{"formula": "BiCo2F9", "sg": "P321", "xc": "PBEsol+DMFT", "long-time d-shell moment in the paramagnet (maximum over sites) [μ_B]": 3.812, "largest equal-time local magnetic moment of any d shell [μ_B]": 3.834}
{"formula": "Cd2Hg3S2Se3", "sg": "Cm", "xc": "N12", "V/N [Å3/atom]": 27.6}
{"formula": "CaFe2Si2", "sg": "I4/mmm", "xc": "r2SCAN", "remark": "doubtful", "V/N [Å3/atom]": 15.6}
{"formula": "Pd3Co3Pt2Ni2", "sg": "P4mm", "xc": "MACE-MPA-0 (machine-learned potential)", "E_form [eV per atom]": 0.00}
{"formula": "SrRhNiBiSb", "sg": "P4/nmm", "xc": "PBEsol", "near-Fermi-level density of states (DOS, window half-width ≈ 0.2 eV) [states/eV per atom]": 0.708}
{"formula": "Hf4MnCu", "sg": "P4/mmm", "case": "+1% uniaxial strain along [100]", "xc": "MS-B86bl", "near-Fermi-level density of states (DOS, window half-width ≈ 0.2 eV) [states/eV per atom]": 0.961, "maximum local spin moment [μ_B]": 0.000}
{"formula": "caesium silver indium chloride double perovskite", "measured": "volume = 28.68 Å³/atom (213 K, diffraction)", "xc": "SevenNet-0 (machine-learned potential)", "V/N [Å3/atom]": 30.5}
{"formula": "SrO2", "sg": "Pnma", "case": "+1.5% biaxial strain in the (010) plane", "xc": "DD-r2SCANH", "calculated band gap E_g [eV]": 6.33}